DFT results

| Crystal | Symmetry | Case | Method | Remark | Result | expt. |
|---|---|---|---|---|---|---|
| Zr3Nb2Ge3 | P63/mcm | (10-11) surface | r²SCAN | - | work function 3.52 eV | - |
| AgCaPO₄ | Cmcm | - | Boltzmann equation in the hybrid HSE06 | - | coherence fraction κ_C/κ_L at 300 K (HSE06, BTE) 18.06 %; κ_L,max/κ_L,min (HSE06, 300 K) 1.61; smallest eigenvalue of the HSE06 κ_l tensor at 300 K 1.88 W/mK; mode-averaged phonon linewidth normalized by frequency at 300 K with the HSE06 hybrid functional 4.2 %; direction-averaged lattice thermal conductivity κ_lat at 300 K from the HSE06 phonon BTE 2.36 W/mK | - |
| La2N2S | C2/c | (31-1) surface | r²SCAN | - | ionization potential (IP) 2.81 eV | - |
| Li₃Bi₅P₆O₂₄ | P1 | element: P, site: P3 | BSE on r2SCAN | - | redshift of the first phosphorus K-edge peak from the conduction band onset by the Bethe-Salpeter equation -1.7 eV; P K-edge XLD 0.40 Mb | - |
| mullite-type Ga₂Fe₂Bi₂O₉ | - | - | r2SCAN+U | - | maximum atomic magnetic moment μ_max 3.98 Bohr magnetons; spontaneous magnetization 0.00 T; min(E_non-FM) − E_FM -14 meV per magnetic atom | - |
| CrScO₄ | Cmmm | - | r2SCAN+U | - | B_0 201 GPa | - |
| CdSb2F8 | C2/m | - | optB86b-vdW | - | total magnetic moment per atom 0.00 μB per atom | - |
| CsCl-type CoFe | - | - | revTPSS | - | atomic volume 11.0 Å³/atom | volume 11.66 Å³/atom (diffraction) |
| Hf2SiAs3 | P-4m2 | (001) surface | r²SCAN | - | surface energy 0.86 J m-2 | - |
| SnAg₃Mg | Cmcm | - | r²SCAN | - | density ρ 8.20 g/cc; energy relative to competing phases 45 meV atom⁻¹; cohesive energy 2.77 eV/atom; N(E_F) 0.27 per eV per atom | - |
| Cu3In3O8 | P21/c | - | Meep, on r2SCAN+rVV10 with the gap of HSE06 | - | wire-grid polarisation extinction ratio for 365 nm light 9.6 dB; transmission of the wire grid at 365 nm 72 % | - |
| Bi₈Se₉ | R3̄m | - | r2SCAN+rVV10 | - | energy width of the hyperbolic regime 0.00 eV; chroma 9; CIE L* 77; color coordinate a* -1; colour coordinate b* -8; total solar absorptance of a smooth, flat surface 51 % | - |
| Zr3Ge | P42/n | - | r²SCAN | - | formation energy -0.60 eV/atom | - |
| Cr₂Ra₃S₆ | R3̄c | - | r²SCAN | - | B_0 56 GPa | - |
| In₂CuSe₃I | Cm | temperature: 300, mass of: I, mass: 19.0 | Boltzmann equation in the hybrid HSE06, with I's mass set to 19 | - | ⟨κ_l⟩ (300 K, BTE, HSE06, one element assigned a different mass) 3.24 W/mK; κ_L along the highest-κ_L direction with one element's mass modified (BTE, HSE06, 300 K) 4.77 W/mK; HSE06 Boltzmann-transport lattice thermal conductivity κ_l along the poorest-conducting direction at 300 K after mass substitution on one element 2.20 W/mK; lattice thermal conductivity anisotropy ratio κ_max/κ_min at 300 K (BTE, HSE06, one element's mass changed) 2.17; average isotopically pure lattice thermal conductivity at 300 K (BTE, HSE06, atomic mass of one element changed) 3.26 W/mK; average phonon linewidth-to-frequency ratio at 300 K from the HSE06 Boltzmann transport equation with the mass of one element altered 2.69 % | - |
| MgInAlS4 | I-4 | - | evGW0 | - | theoretical band gap 4.56 eV | - |
| Na5Pd2Tl5 | C2/m | (20-1) surface | r²SCAN | perhaps lowered by a distortion | surface energy 0.22 J m-2 | - |
| (110) GaIrTi₆ surface | Pm3̄ | - | LDA | - | surface energy 2.35 J m-2 | - |
| MoTaB₂ | Amm2 | - | Eliashberg theory (on r2SCAN's linear response, with PBEsol's spin-orbit correction) | - | ξ_clean (r²SCAN, incl. spin-orbit coupling correction, if any) 157 nm; λ⟨ω²⟩ (r2SCAN, with any SOC correction) 898 meV²; ω_log (r2SCAN, with any SOC correction) 29.4 meV | - |
| (001) Pt₂Si surface | I4/mmm | - | r²SCAN | - | work function 5.07 eV | Pt2Si (I4/mmm): work function 5.6 eV |
| rhombohedral perovskite AlLaO₃ | - | - | r2SCAN0 | - | atomic volume 10.7 Å³/atom | volume 10.85 Å³/atom (diffraction) |
| ZnCu₂SiTe₃S | Cm | temperature: 300, mass of: Te, mass: 79.0 | Boltzmann equation in r2SCAN, with Te's mass set to 79 | - | average lattice thermal conductivity at 300 K (BTE, r2SCAN) with the atomic mass of one element changed 5.70 W/mK; lattice thermal conductivity along the most conductive direction at 300 K (BTE, r2SCAN, atomic mass of one element changed) 5.97 W/mK; κ_lat along the lowest-conductivity axis (T = 300 K, BTE, r²SCAN, mass of one atomic species changed) 5.39 W/mK; κ_lat anisotropy ratio (max/min) at 300 K from the r2SCAN phonon BTE with mass substitution on a single element 1.11; isotopically pure average lattice thermal conductivity at 300 K (r2SCAN, BTE, one element's mass changed) 5.76 W/mK; mean phonon Γ/ω at 300 K (r2SCAN BTE, atomic mass of one species altered) 2.04 % | - |
| ThCr2Si2-type Ni₂BaAs₂ | - | - | r2SCAN+rVV10 | - | formation energy -0.76 eV/atom | - |
| pyrochlore Y2Ge2O7 | Fd-3m | - | evGW0 | - | theoretical band gap 6.02 eV | - |